DFT results

Task: estimate the r²SCAN result for PtAu (P6̄m2, no. 187).
Answer: volume per atom 20 Å^3/atom

Q: What does MACE-MPA-0 (machine-learned potential) give for LuY₃B₄ (Cm, no. 8) (+0.8% biaxial strain in the (001) plane)?
A: The volume per atom is 18 Å^3/atom.

Task: estimate the r²SCAN result for Cs2NaRhCl6 (P-3m1).
Answer: volume per atom 30 Å^3/atom

Task: estimate the LDA result for Cd₆MgO₇ (Imm2, no. 44).
Answer: volume per atom 15 Å^3/atom

Q: What does r²SCAN give for WScMg₂SO₅ (P1, no. 1)?
A: The volume per atom is 12 Å^3/atom.

Q: What does GGA-PBEsol give for SnO₂ (I4/m, no. 87)?
A: The volume per atom is 15 Å^3/atom.
In experiments on SnO2 (P42/mnm), the volume is 11.92 Å³/atom (diffraction).

Task: estimate the mBEEF result for Cu3Au-type Ir₃Nb.
Answer: volume per atom 14 Å^3/atom
In the lab, it shows a volume of 14.72 Å³/atom (diffraction).

Task: estimate the GGA-PBEsol result for Ca₄SeSF₄ (C2/m, no. 12).
Answer: volume per atom 17 Å^3/atom

Q: What does GGA-PBEsol give for GaZn₂AgSr (Imm2, no. 44)?
A: The volume per atom is 20 Å^3/atom.

Q: What does Stillinger-Weber (force field) give for Cd₂SSe (R3m, no. 160) (-3% biaxial strain in the (0001) plane)?
A: The volume per atom is 25 Å^3/atom.

Task: estimate the r²SCAN result for Pb₂PtCaO₆ (Cmmm, no. 65).
Answer: volume per atom 14 Å^3/atom

Task: estimate the SOGGA result for cubic ReO3 (Pm-3m) (at 6 GPa).
Answer: volume per atom 13 Å^3/atom
In the lab, ReO3 (Pm-3m) at ambient pressure shows a volume of 13.02 Å³/atom (diffraction).

Q: What does HISS give for AgSrSi₃ (Fmm2, no. 42)?
A: The volume per atom is 20 Å^3/atom.

Task: estimate the PBEsol+D3(BJ) result for CuLa₂LiO₂Se₂ (P4̄m2, no. 115).
Answer: volume per atom 17 Å^3/atom

Task: estimate the MACE-MPA-0 (machine-learned potential) result for Al₃Cu₂Rh (Cmmm, no. 65).
Answer: volume per atom 13 Å^3/atom

Task: estimate the r²SCAN result for Zn₃CdMg₂Te₆ (P3m1, no. 156).
Answer: volume per atom 25 Å^3/atom

Task: estimate the PET-OMat-S (machine-learned potential) result for AlMo7 (P4/mmm).
Answer: volume per atom 16 Å^3/atom

Task: estimate the GGA-PBEsol result for ScCeSi (I4/mmm, no. 139) (-2% biaxial strain in the (001) plane).
Answer: volume per atom 22 Å^3/atom
In the lab, unstrained ScCeSi (I4/mmm) shows a volume of 24.26 Å³/atom (diffraction).

Task: estimate the r²SCAN result for Heusler AlNi₂V.
Answer: volume per atom 12 Å^3/atom

Task: estimate the GGA-PBEsol result for half-Heusler PtMgSb (F4̄3m, no. 216) (+1% biaxial strain in the (110) plane).
Answer: volume per atom 21 Å^3/atom

Task: estimate the rVV10 result for Sn₂ZrS₃Se₃ (P3m1, no. 156).
Answer: volume per atom 25 Å^3/atom

Q: What does r²SCAN give for SnSi3O8 (P2/m)?
A: The volume per atom is 9 Å^3/atom.

Q: What does GGA-PBEsol give for In2AsN (P4/mmm) (at 6 GPa)?
A: The volume per atom is 17 Å^3/atom.

Q: What does TM give for L12 TiIr3 (Pm-3m)?
A: The volume per atom is 14 Å^3/atom.
Experimentally, it has a volume of 14.21 Å³/atom (diffraction).

Q: What does HSE give for AlZn₂Au₃ (Cmmm, no. 65) (at 10 GPa)?
A: The volume per atom is 15 Å^3/atom.

Q: What does GGA-PBEsol give for Ru₃Mo (Pmm2, no. 25)?
A: The volume per atom is 14 Å^3/atom.

Task: estimate the PET-OMAD-S (machine-learned potential) result for Cu₂BeGeSe₃S (Cm, no. 8).
Answer: volume per atom 19 Å^3/atom

Task: estimate the r²SCAN result for Al₄Ir₅W (P4/mmm, no. 123).
Answer: volume per atom 14 Å^3/atom

Task: estimate the HSE result for Li₂RbF₃ (I4/mmm, no. 139).
Answer: volume per atom 12 Å^3/atom

Task: estimate the HSE result for MnTiBa₂O₆ (Fm3̄m, no. 225) (remark: not the ground state).
Answer: volume per atom 12 Å^3/atom

Q: What does LDA give for InPd₃ (Pm3̄m, no. 221)?
A: The volume per atom is 15 Å^3/atom.

Task: estimate the PET-OMAD-S (machine-learned potential) result for GeSi₅N₈ (F4̄3m, no. 216).
Answer: volume per atom 9 Å^3/atom